DFT results

With r2SCAN, we obtain for NbPd2Au (R-3m) (lattice fixed to that of VPd2Au) a bulk modulus of 248 GPa. With r2SCAN, we obtain for K2TaNbO6 (Cm) a lowest optical phonon at the zone centre (negative if imaginary) of 83.68 cm⁻¹, a mean electronic relative permittivity of 4.887 and a long-wavelength refractive index (mean over directions) of 2.211. Experimentally, KTa0.5Nb0.5O3 (alloy) has a refractive index of 2.275 (film, at 488 nm). With PET-MAD-S 1.6 (machine-learned potential), we obtain for CaO (P63/mmc) a volume of 13.8 Å³/atom. In experiments on CaO (Fm-3m), the volume is 13.92 Å³/atom (300 K, diffraction). Calculations on SrRuAl2 (Cmcm) with LDA (remark: doubtful: it includes the strain energy of another functional's geometry) yield a formation energy of -0.33 eV/atom. Calculations on MgY2S3 (P-3m1) with r2SCAN yield a lowest optical phonon at the zone centre (negative if imaginary) of 122.3 cm⁻¹. Calculations on Ca2Pt2In (C2/c) (+1% (100) biaxial strain) with HSE06 yield a volume of 23.1 Å³/atom. With LDA, we obtain for C2N2Se (Pbca) (lattice fixed to that of C2N2S) a mean electron effective mass of 1.58 m_e. Calculations on cinnabar CdTe (P3121) (+1.2% shear strain between [11-20] and [0001]) with HSE06 (remark: doubtful) yield an onset of strong absorption (10 per μm) of 2.733 eV, a reflectance at 589 nm of 32.75 %, a refractive index at 589 nm of 3.654, an extinction coefficient at 589 nm of 0.273, a refractive index at 193 nm of 1.409 and an extinction coefficient at 193 nm of 2.395. As measured, unstrained CdTe (F-43m) has a refractive index of 2.8 (at 1060 nm, 298 K). With PBEsol+DMFT, we obtain for sulvanite Cu3VS4 a largest lasting moment of a d shell in the paramagnet of 0.000 μB and a largest instantaneous moment of a d shell of 1.726 μB. Calculations on chalcopyrite CuAlS2 (+2% equibiaxial strain in (110), other strain components zero) with HSE06 yield an onset of strong absorption (10 per μm) of 4.086 eV, a reflectance at 589 nm of 17.68 %, a refractive index at 589 nm of 2.451, an extinction coefficient at 589 nm of 0.000, a refractive index at 193 nm of 2.376 and an extinction coefficient at 193 nm of 0.892. Experiment gives unstrained CuAlS2 (chalcopyrite, I-42d) a refractive index of 2.4. With PBEsol, we obtain for Ta2Ti2S6TeSe (Cm) a volume of 20.1 Å³/atom. With PET-OMat-S (machine-learned potential), we obtain for GeTiS2Te2 (P-3m1) (remark: doubtful: it includes the strain energy of another functional's geometry) a formation energy of -0.42 eV/atom. With rev-vdW-DF2, we obtain for ordered PtSe1.6Te0.4 (P3m1) a formation energy of -0.36 eV/atom. With LDA, we obtain for Ta3Co (Cmmm) (pressurized to 8 GPa) a density of states within about 0.2 eV of the Fermi level of 1.108 states/eV per atom and a mean Fermi velocity of 3.070 10⁵ m/s. With PBEsol, we obtain for Co2B (I4/mcm) a volume of 8.4 Å³/atom. Measurements on Co2B (I4/mcm) find a volume of 8.85 Å³/atom (diffraction). Calculations on Lu2SSe2 (Immm) (+1% axial strain in the [001] direction) with PBEsol yield a mean electron effective mass of 0.34 m_e.